DFT results

zinc-blende HgSe in F-43m by DFT-PBE => arithmetic mean of the Voigt and Reuss shear moduli 13.59 GPa, Hill-averaged Young's modulus 36.77 GPa, C11 51.43 GPa, C12 36.99 GPa, C44 20.71 GPa, Poisson's ratio (Voigt–Reuss–Hill average) 0.353; vs experiment: shear modulus 14.8 GPa (isotropic average of measured elastic constants), C11 62.2 GPa (ultrasonic wave velocities), C12 46.4 GPa (ultrasonic), C44 22.01 GPa (300 K, 10 MHz ultrasonic pulse-echo), Poisson's ratio 0.361 (isotropic average of measured elastic constants)
trigonal InGa2Al3Sb6 in No. 157, -1.2% strain applied along the [0001] axis by DFT-PBE (remark: doubtful: the gap is so narrow that the bands may be inverted) => electron effective mass 0.04 m_0
tetragonal Fe2Ni in No. 139, biaxially strained by +1.6% in the (001) plane, cell otherwise fixed by DFT-PBE => mean NN distance 2.529 Å, shortest center-to-vertex distance in the Fe coordination polyhedron 2.529 Å, distance from Fe to its farthest first-shell neighbor 2.638 Å
monoclinic K2BiSbTe4 in No. 12 by DFT-PBEsol (remark: doubtful) => static dielectric constant ε_0 34
triclinic Li2Al2SiGe3O12 in No. 1, +1.6% strain along the [100] axis, no transverse cell relaxation by DFT-PBE => electron effective mass 0.44 m_0
monoclinic MgCd2SeTe2 in No. 8, +1.5% strain applied along the [010] axis by r2SCAN+D4 => volume 32 A^3/atom
PtCoSi2 in Pmc21 by DFT-r2SCAN => D(E) averaged from about 0.2 eV below to about 0.2 eV above E_F 0.206 states/eV per atom
wurtzite zinc oxide in No. 186, external pressure of 2 GPa by rigid-ion Morse (force field) => volume 11 A^3/atom; vs experiment: ZnO (P63mc) at ambient pressure: volume 11.90 Å³/atom (298 K, diffraction)
tetragonal LiCoTaO4 in No. 95 by PBE+U => maximum local spin moment 2.700 μB
orthorhombic ordered GaP0.25As0.75 in No. 38, biaxial ε_∥ = -3%, (001) plane by PET-OMat-S (machine-learned potential) => volume 22 A^3/atom
PdCrO2 in C2/m by DFT-r2SCAN => maximum local spin moment 2.790 μB; vs experiment: PdCrO2 (R-3m): ordered moment 2.2 μB (for Cr, at 2 K, by neutron diffraction, on a single crystal)
orthorhombic ordered Zr0.25Hf0.75Si in No. 36 by MACE-MPA-0 (machine-learned potential) => minimum optical phonon frequency ω_min at the Γ point (imaginary modes negative) 90.43 cm⁻¹
cubic RbAgF3 in No. 221, -0.5% strain applied along the [111] axis by DFT (LDA) => volume 15 A^3/atom; vs experiment: unstrained RbAgF3 (I4/mcm): volume 16.94 Å³/atom (diffraction)
tetragonal CoAl3 in No. 123 by DFT-PBEsol => compression modulus 113 GPa
hexagonal SrNi5 in No. 191 by DFT-PBEsol => net spin moment 0.4 Bohr magnetons per atom
B2 CoAl in Pm-3m by EAM (force field) => polycrystalline longitudinal sound velocity 5.613 km/s, transverse elastic wave velocity in the polycrystal 2.358 km/s, Debye temperature from elastic wave velocities 337.0 K; vs experiment: Debye temperature 630 K (calorimetric, adiabatic low-temperature calorimetry)
trigonal VSnS3Se in No. 156 by optB86b-vdW (remark: doubtful: it includes the strain energy of another functional's geometry) => enthalpy of formation -0.6 eV/atom
rhombohedral barium titanate, biaxial ε_∥ = -3%, (0001) plane by MACE-MPA-0 (machine-learned potential) => volume 13 A^3/atom; vs experiment: unstrained BaTiO3 (R3m): volume 12.85 Å³/atom (diffraction)
wurtzite aluminum nitride in No. 186 by HSE06@PBE => computed VBM–CBM gap 5.4 eV; vs experiment: band gap 6.2 eV (wurtzite, 298 K)
trigonal In4ScYAs5N in No. 156 by DFT (LDA) (remark: doubtful: it includes the strain energy of another functional's geometry) => enthalpy of formation -0.3 eV/atom
zinc-blende gallium bismuthide in No. 216, biaxial ε_∥ = -2%, (110) plane by DFT-PBE => volume 33 A^3/atom
VSSe, two-dimensional (2D) nanosheet, strained +1% along both in-plane axes by DFT-PBE => work function Φ 5.3 eV
orthorhombic ordered Sn0.25Si0.75C in No. 38, +4.5% strain along the [001] axis, no transverse cell relaxation by PET-OMat-S (machine-learned potential) => E(ε) − E(0) 23.10 meV per atom, σ (uniaxial, tension positive) 13.67 GPa
Si6C5Ge in Cm, -0.5% biaxial strain in the (001) plane by DFT-PBE => volume 12 A^3/atom
trigonal InAlPSb in No. 156, biaxial ε_∥ = -3%, (11-20) plane by DFT-PBE => computed VBM–CBM gap 0.0 eV
tetragonal Al2CoCu in No. 123, +1.6% strain applied along the [110] axis by DFT-PBE => D(E) averaged from about 0.2 eV below to about 0.2 eV above E_F 0.516 states/eV per atom, Fermi velocity averaged over the Fermi surface 4.245 10⁵ m/s
cassiterite (tin dioxide) by RPBE => volume 13 A^3/atom; vs experiment: volume 11.97 Å³/atom (diffraction)
Mg7SeSTe5 in Cm by DFT (LDA) => direction-averaged hole mass m_h (harmonic mean) 0.668 m_0
monoclinic ordered Hf0.5Ti0.5O2 in No. 12 by DFT-PBE => volume 13 A^3/atom
Sb2Hf2O7 in Fd-3m by SevenNet-0 (machine-learned potential) => compression modulus 160 GPa
cubic cesium lead bromide in No. 221 by DFT-r2SCAN => minimum optical phonon frequency ω_min at the Γ point (imaginary modes negative) 12.67 cm⁻¹
trigonal MnFe2NiGe2 in No. 156 by r2SCAN+rVV10 => D(E) averaged from about 0.2 eV below to about 0.2 eV above E_F 0.521 states/eV per atom, spin polarization ratio near the Fermi energy -23.59 %, maximum local spin moment 3.259 μB